DFT results

When SnZnYH (space group P3m1) is calculated with r2SCAN, the volume is 18.0 Å³/atom. When calcium pyroniobate (Ca2Nb2O7) (space group Cc) is calculated with HSE06, the volume is 12.9 Å³/atom. In the lab, Ca2Nb2O7 (Pna21) shows a volume of 12.73 Å³/atom (293 K, diffraction). When HfRaSeS2 (space group Ima2) is calculated with r2SCAN+rVV10, the volume is 26.1 Å³/atom. We ran r2SCAN+rVV10 on In7Ta4F24 (space group P-1) and found that its volume is 16.8 Å³/atom. When NbPdLi2O2 (space group P-6m2) is calculated with r2SCAN, the volume is 11.2 Å³/atom. We ran HSE06 on zinc metagermanate ilmenite and found that its volume is 9.9 Å³/atom. We ran r2SCAN+rVV10 on antimony telluroiodide (SbTeI) (space group Pnma) and found that its volume is 35.6 Å³/atom. In experiments on SbTeI (C2/m), the volume is 34.63 Å³/atom (diffraction). When yttrium trifluoride (YF3) (space group P-3m1) is calculated with r2SCAN, the volume is 14.6 Å³/atom. Experiment gives YF3 (Pnma) a volume of 11.95 Å³/atom (diffraction).